Simulation summary

Q: What does r2SCAN+rVV10 give for K2GaAs2 (P21/c)?
A: The volume is 30.8 Å³ per atom.
As measured, it has a volume of 31.43 Å³/atom (diffraction).

Task: estimate the r2SCAN result for Pu2CeN4 (Fd-3m, #227).
Answer: volume 16.6 Å³ per atom